First-principles data

At the LDA level, NaCl-type SnTe (uniaxial [110] strain of +2.4%) shows an atomic volume of 31.1 A^3/atom. Experiment gives unstrained SnTe (Fm-3m) a volume of 31.11 Å³/atom (diffraction).
According to PBE, hexagonal Mn2CuCoGe2 (P-6m2) has a formation energy of -0.08 eV per atom.
At the PBE level, orthorhombic Ga<sub>2</sub>InSb<sub>3</sub> (Imm2) shows a bulk modulus B of 42 GPa.
At the r2SCAN level, trigonal SnGe<sub>2</sub>Te<sub>3</sub> (P-3m1) shows a theoretical band gap of 0.15 eV.